compound  space group  case  expt.  theory  result
Al5InP2As4  P3m1, trigonal  -  -  GGA-PBEsol  onset of strong absorption (10 per μm) 2.530 eV; reflectance at 589 nm 33.86 %; refractive index at 589 nm 3.777; extinction coefficient at 589 nm 0.147; refractive index at 193 nm 1.120; extinction coefficient at 193 nm 2.591
SrGa2P2  P63/mmc, hexagonal  -  -  SCAN0  onset of strong absorption (10 per μm) 3.230 eV; reflectance at 589 nm 28.85 %; refractive index at 589 nm 3.320; extinction coefficient at 589 nm 0.047; refractive index at 193 nm 1.740; extinction coefficient at 193 nm 2.584
La3Cu3Sb4  I-43d, cubic  +1.5% (110) biaxial strain, out-of-plane dimension fixed  -  GGA-PBEsol  onset of strong absorption (10 per μm) 1.096 eV; reflectance at 589 nm 54.46 %; refractive index at 589 nm 4.403; extinction coefficient at 589 nm 3.079; refractive index at 193 nm 1.153; extinction coefficient at 193 nm 2.216
orthorhombic silicon(IV) sulfide  -  -4.5% (010) biaxial strain  -  r2SCAN+D4  onset of strong absorption (10 per μm) 4.497 eV; reflectance at 589 nm 13.65 %; refractive index at 589 nm 2.172; extinction coefficient at 589 nm 0.000; refractive index at 193 nm 3.133; extinction coefficient at 193 nm 1.161
Ga5H9  I4mm, tetragonal  -  -  HSE06+D3  onset of strong absorption (10 per μm) 3.864 eV; reflectance at 589 nm 11.15 %; refractive index at 589 nm 2.003; extinction coefficient at 589 nm 0.000; refractive index at 193 nm 1.787; extinction coefficient at 193 nm 1.333
Ga4AlP2As3  Imm2  -2.4% biaxial strain in the (010) plane  -  HSE  onset of strong absorption (10 per μm) 3.046 eV; reflectance at 589 nm 28.72 %; refractive index at 589 nm 3.310; refractive index at 193 nm 1.953; extinction coefficient at 193 nm 2.979
Cd3GeS3Te  Amm2, orthorhombic  -  -  GGA-PBEsol  onset of strong absorption (10 per μm) 1.904 eV; reflectance at 589 nm 36.07 %; refractive index at 589 nm 3.871; extinction coefficient at 589 nm 0.701; refractive index at 193 nm 1.734; extinction coefficient at 193 nm 2.043
tetragonal bismuth(III) oxybromide  -  -4.5% (001) biaxial strain  BiOBr (layered BiOBr, P4/nmm): refractive index 2.2 (nanostructure, at 1550 nm, in the basal plane, spectral ellipsometry)  mTASK  onset of strong absorption (10 per μm) 5.153 eV; reflectance at 589 nm 14.93 %; refractive index at 589 nm 2.259; extinction coefficient at 589 nm 0.000; refractive index at 193 nm 2.894; extinction coefficient at 193 nm 1.615
CaMgGe  P-62m, hexagonal  uniaxial strain ∥ [0001]: +2.4%, transverse dimensions constant  -  SOGGA11  onset of strong absorption (10 per μm) 1.472 eV; reflectance at 589 nm 57.94 %; refractive index at 589 nm 4.554; extinction coefficient at 589 nm 3.531; refractive index at 193 nm 0.817; extinction coefficient at 193 nm 1.694
KAgPtF6  P312, trigonal  +1% (0001) biaxial strain  -  GGA-PBEsol  onset of strong absorption (10 per μm) 2.167 eV; reflectance at 589 nm 14.00 %; refractive index at 589 nm 2.159; extinction coefficient at 589 nm 0.251; refractive index at 193 nm 2.429; extinction coefficient at 193 nm 0.096
wurtzite GaAs  P63mc  +3.6% shear strain between [0001] and [1-100]  unstrained GaAs (F-43m): refractive index 3.37 (near infrared)  GGA-PBEsol  onset of strong absorption (10 per μm) 1.936 eV; reflectance at 589 nm 40.32 %; refractive index at 589 nm 4.362; extinction coefficient at 589 nm 0.694; refractive index at 193 nm 1.011; extinction coefficient at 193 nm 2.541
Tl4CdHgSi2S8  P-42m, tetragonal  -  -  SOGGA11-X  onset of strong absorption (10 per μm) 4.141 eV; reflectance at 589 nm 17.73 %; refractive index at 589 nm 2.455; refractive index at 193 nm 2.931; extinction coefficient at 193 nm 1.593
Hf2Zr2S7Se  P3m1, trigonal  -  -  HSE06+D3(BJ)  onset of strong absorption (10 per μm) 2.350 eV; reflectance at 589 nm 31.50 %; refractive index at 589 nm 3.555; extinction coefficient at 589 nm 0.115; refractive index at 193 nm 2.566; extinction coefficient at 193 nm 1.700
PbBeZn2Te4  P3m1, trigonal  -  -  r²SCAN  onset of strong absorption (10 per μm) 2.434 eV; reflectance at 589 nm 28.39 %; refractive index at 589 nm 3.246; extinction coefficient at 589 nm 0.320; refractive index at 193 nm 1.355; extinction coefficient at 193 nm 2.219
AgHgS  Ima2, orthorhombic  -  -  TPSS  onset of strong absorption (10 per μm) 1.686 eV; reflectance at 589 nm 40.02 %; refractive index at 589 nm 3.925; extinction coefficient at 589 nm 1.384; refractive index at 193 nm 1.380; extinction coefficient at 193 nm 1.716
Ca3In2O6  I4/mmm, tetragonal  at 3 GPa  -  RS-DDH  onset of strong absorption (10 per μm) 4.779 eV; reflectance at 589 nm 8.963 %; refractive index at 589 nm 1.855; extinction coefficient at 589 nm 0.000; refractive index at 193 nm 2.156; extinction coefficient at 193 nm 0.254
In2AlGaS4  P1, triclinic  using the In2AlGaSe4 cell parameters  -  HSE  onset of strong absorption (10 per μm) 2.019 eV; reflectance at 589 nm 30.19 %; refractive index at 589 nm 3.349; extinction coefficient at 589 nm 0.525; refractive index at 193 nm 1.758; extinction coefficient at 193 nm 1.815
Rb2InBiCl6  Fm-3m, cubic  -  -  GW (G0W0 from r2SCAN)  onset of strong absorption (10 per μm) 3.016 eV; reflectance at 589 nm 13.84 %; refractive index at 589 nm 2.184; extinction coefficient at 589 nm 0.000; refractive index at 193 nm 1.770; extinction coefficient at 193 nm 0.502
Al3B3N3SbP2  P31m, trigonal  +1.5% (0001) biaxial strain  -  SCAN  onset of strong absorption (10 per μm) 2.782 eV; reflectance at 589 nm 26.27 %; refractive index at 589 nm 3.101; extinction coefficient at 589 nm 0.070; refractive index at 193 nm 2.649; extinction coefficient at 193 nm 1.541
K2MgCl2I2  I4/mmm, tetragonal  -  -  HSE  onset of strong absorption (10 per μm) 5.962 eV; reflectance at 589 nm 7.735 %; refractive index at 589 nm 1.771; extinction coefficient at 589 nm 0.000; refractive index at 193 nm 2.350; extinction coefficient at 193 nm 0.247
BeAg2GeTe3S  P1, triclinic  -  -  rMGGAC  onset of strong absorption (10 per μm) 1.982 eV; reflectance at 589 nm 34.80 %; refractive index at 589 nm 3.626; extinction coefficient at 589 nm 0.920; refractive index at 193 nm 1.942; extinction coefficient at 193 nm 1.948
AlGa5N5As  P-6m2, hexagonal  -  -  r2SCAN+D3(BJ)  onset of strong absorption (10 per μm) 2.494 eV; reflectance at 589 nm 26.17 %; refractive index at 589 nm 3.052; extinction coefficient at 589 nm 0.342; refractive index at 193 nm 2.501; extinction coefficient at 193 nm 2.109
CaPb4Te5  I4/m, tetragonal  -  -  SCAN  onset of strong absorption (10 per μm) 1.532 eV; reflectance at 589 nm 61.79 %; refractive index at 589 nm 5.348; extinction coefficient at 589 nm 3.961; refractive index at 193 nm 0.846; extinction coefficient at 193 nm 1.481
Al2SeSCl2  Pm, monoclinic  +1.2% axial strain in the [010] direction  -  GW (G0W0 from HSE06)  onset of strong absorption (10 per μm) 6.630 eV; reflectance at 589 nm 9.542 %; refractive index at 589 nm 1.894; extinction coefficient at 589 nm 0.000; refractive index at 193 nm 2.490; extinction coefficient at 193 nm 0.057
AgInTe2 (silver indium ditelluride)  P21, monoclinic  -  AgInTe2 (chalcopyrite, I-42d): refractive index 3.4  HSE  onset of strong absorption (10 per μm) 1.785 eV; reflectance at 589 nm 30.11 %; refractive index at 589 nm 3.316; extinction coefficient at 589 nm 0.593; refractive index at 193 nm 1.665; extinction coefficient at 193 nm 2.148
Mg3Zn3Se5Te  P3m1, trigonal  -  -  r²SCAN  onset of strong absorption (10 per μm) 3.469 eV; reflectance at 589 nm 19.32 %; refractive index at 589 nm 2.569; extinction coefficient at 589 nm 0.013; refractive index at 193 nm 2.213; extinction coefficient at 193 nm 1.798
Sr2FeAsO6  I4/m, tetragonal  ferromagnetic  -  GW (G0W0 from r2SCAN)  onset of strong absorption (10 per μm) 4.083 eV; reflectance at 589 nm 14.68 %; refractive index at 589 nm 2.242; extinction coefficient at 589 nm 0.000; refractive index at 193 nm 1.824; extinction coefficient at 193 nm 0.661
Bi2O3 (bismuth sesquioxide)  P-421c, tetragonal  -  Bi2O3 (monoclinic, P21/c): refractive index 2.45 (at 589 nm, only one index listed)  r²SCAN  onset of strong absorption (10 per μm) 3.244 eV; reflectance at 589 nm 20.37 %; refractive index at 589 nm 2.645; extinction coefficient at 589 nm 0.014; refractive index at 193 nm 2.130; extinction coefficient at 193 nm 1.720
Cs3ScF6  Fm-3m  -  -  r²SCAN  onset of strong absorption (10 per μm) 8.014 eV; reflectance at 589 nm 4.376 %; refractive index at 589 nm 1.529; extinction coefficient at 589 nm 0.000; refractive index at 193 nm 1.698; extinction coefficient at 193 nm 0.000
SNF  P-421c  at 3 GPa  -  r2SCAN+D3(BJ)  onset of strong absorption (10 per μm) 4.521 eV; reflectance at 589 nm 11.76 %; refractive index at 589 nm 2.044; extinction coefficient at 589 nm 0.000; refractive index at 193 nm 2.169; extinction coefficient at 193 nm 0.703
Sr2OTe  P4/nmm  at 2 GPa  -  MS2  onset of strong absorption (10 per μm) 3.350 eV; reflectance at 589 nm 17.61 %; refractive index at 589 nm 2.446; extinction coefficient at 589 nm 0.001; refractive index at 193 nm 1.942; extinction coefficient at 193 nm 1.697
Ge2SiN4  I-42d, tetragonal  -1% axial strain in the [001] direction  -  HSE  onset of strong absorption (10 per μm) 6.018 eV; reflectance at 589 nm 12.83 %; refractive index at 589 nm 2.116; extinction coefficient at 589 nm 0.000; refractive index at 193 nm 2.644; extinction coefficient at 193 nm 0.242